rhombohedral GaF<sub>3</sub>, treated as non-magnetic by DFT-r2SCAN -> enthalpy of formation -2.89 eV/atom [observed: GaF3 (hexagonal, R-3c): formation enthalpy -1163 kJ/mol, or -3.0134 eV/atom]
Pt2Rh3O6 (space group P-3m1), (0001) surface by r2SCAN+D4 -> specific surface energy 0.26 J/m^2
triclinic WTi<sub>5</sub>O<sub>13</sub> (space group P-1) by DFT-HSE06 -> mean atomic volume 10.6 Å³ per atom
tetragonal InBi<sub>2</sub>O<sub>6</sub> (space group P4<sub>2</sub>/mnm) by r2SCAN+rVV10 -> enthalpy of formation -1.28 eV/atom
rhombohedral BaLi<sub>4</sub>Se<sub>3</sub> (space group R-3m), temperature: 300, bands: hse06, carriers: holes, doping: 19 by r2SCAN's bands fitted to HSE06's (with spin-orbit coupling) -> HSE06+SOC band gap of the bands used 3.08 eV
Ni4Zn3Al (space group Im-3m) by DFT-r2SCAN -> magnetic moment 0.00 Bohr magnetons per atom
rhombohedral Lu<sub>2</sub>GeI<sub>2</sub> (space group R-3m), temperature: 300 by derived from AMSET without the carriers' screening of phonons (r2SCAN's bands fitted to HSE06's, with spin-orbit coupling), and from the phonons' Boltzmann equation (r2SCAN+D4) -> n-type zT_max at 900 K with κ<sub>lat</sub> extrapolated from 300 K 1.20
RaNiO3 (space group P63/mmc) by DFT-HSE06 -> calculated min. direct gap 3.27 eV
tetragonal Pr<sub>2</sub>BC<sub>2</sub>(2 1 1) (space group I4/mmm) by DFT-r2SCAN -> specific surface energy 1.15 J/m^2
YHf3S6 (space group C2/m), (10-1) surface by r2SCAN+rVV10 -> specific surface energy 0.72 J/m^2
monoclinic Al<sub>7</sub>YN<sub>8</sub> (space group Cm) by DFT-r2SCAN -> r2SCAN-BTE phonon thermal conductivity at 300 K, maximised over all directions 42.90 W/(m K)
monoclinic HfO<sub>2</sub> (space group C2/m) by PBE0 (remark: without LO-TO splitting) -> top zone-centre optical mode 847 cm⁻¹ [observed: HfO2 (P21/c): highest zone-centre phonon 773 cm⁻¹ (Raman scattering)]